First-principles data

Mg2STe in Cm, monoclinic by MS0 → E_form -1.22 eV per atom
FeNi5Au2N2 in I4/mmm by DFT-LDA → total magnetic moment per atom 0.37 μ_B/atom
Pb2NiIr2Ti3Si in Amm2, orthorhombic by SevenNet-l3i5 (machine-learned potential) → VRH shear modulus G 21.73 GPa, aggregate Young's modulus Y (VRH) 61.10 GPa, VRH Poisson's ratio 0.406, longitudinal acoustic velocity (polycrystalline average) 3.560 km s⁻¹, transverse sound velocity vt of the polycrystalline aggregate 1.417 km s⁻¹, θD from the mean sound velocity 183.9 K
Sn2Ta in P6422, hexagonal by vdW-DF2 → density of states N(E) averaged over approximately EF ± 0.2 eV 0.499 states/eV per atom
VBaI4 in P2/m, monoclinic, spins up-up-down by WC → maximum site-projected spin moment 2.598 μB, relative energy (FM start = 0) -0.907 meV per V atom
Cr2N in P42/mnm, tetragonal by AM05 → volume 9.5 Å³/atom [experiment: Cr2N (P-31m): volume = 9.97 Å³/atom (diffraction)]
AlNdSi2 in P-3m1, trigonal, +0.8% biaxial strain in the (0001) plane by GAM → computed band gap 0.00 eV
Ni5Fe3 in P4/mmm, tetragonal by mBEEF → density of states N(E) averaged over approximately EF ± 0.2 eV 0.605 states/eV per atom, spin polarization P close to the Fermi level -55.63 %, maximum site-projected spin moment 2.916 μB
Ni4PdPt2 in R3m, rhombohedral, no spin by HSEsol → computed band gap 0.00 eV
Cu2MgF12 in P-4m2, tetragonal, at 2 GPa by PBEsol+D3(BJ) → volume 11.9 Å³/atom
SnZr3Se2Te6 in P2/m, monoclinic by mBEEF (remark: doubtful: it includes the strain energy of another functional's geometry) → E_form -0.84 eV per atom
NiGe in P213, cubic by GGA-PBEsol → density of states N(E) averaged over approximately EF ± 0.2 eV 0.426 states/eV per atom, VRH shear modulus G 39.27 GPa, aggregate Young's modulus Y (VRH) 108.7 GPa, c11 197.6 GPa, c12 135.4 GPa, c44 45.88 GPa
Ni2Ru5Si2Ge2 in P3m1, trigonal by PET-OMat-S (machine-learned potential) → volume 13.8 Å³/atom
GaAuSc in P-62m, hexagonal by HSE → computed band gap 0.00 eV
Cu3SrSi4O12 in Im-3, cubic by vdW-DF2 (remark: doubtful) → hole effective mass mh* harmonically averaged over directions 4.639 m0
CrIr2Zn in P4/mmm by r²SCAN → density of states N(E) averaged over approximately EF ± 0.2 eV 0.643 states/eV per atom, mean Fermi velocity ⟨vF⟩ 5.103 10⁵ m/s, VRH shear modulus G 129.3 GPa, aggregate Young's modulus Y (VRH) 332.1 GPa, c11 516.7 GPa, c12 105.5 GPa
In4V5 in I4/mmm, tetragonal by PET-OMat-S (machine-learned potential) → E_form 0.26 eV per atom
In5CoLa in P4/mmm, tetragonal, +1.5% shear strain between [100] and [001] by TM → density of states N(E) averaged over approximately EF ± 0.2 eV 0.396 states/eV per atom
BiLi5O5 in C2/m, monoclinic by AM05 → hole effective mass mh* harmonically averaged over directions 1.282 m0
AlBiB2O6 in C2, monoclinic, +2.25% shear strain between [100] and [010] by GGA-PBEsol → mean nearest-neighbor separation 1.481 angstrom, shortest B–neighbor distance in the first coordination shell 1.344 angstrom, largest B–ligand distance in the first coordination shell 1.408 angstrom
Mo4Ti3Nb2 in P-3m1, trigonal by MACE-MPA-0 (machine-learned potential) → lowest zone-center optical phonon frequency (negative if imaginary) 116.1 cm⁻¹
W4TeS7 in R3m by rev-vdW-DF2 → volume 19.2 Å³/atom
WNb2ZrC4 in C2/m, monoclinic by r2SCAN+D3(BJ)+SOC → E_form -0.58 eV per atom
GaAl2Sb3 in P63mc by GGA-PBEsol → computed band gap 0.45 eV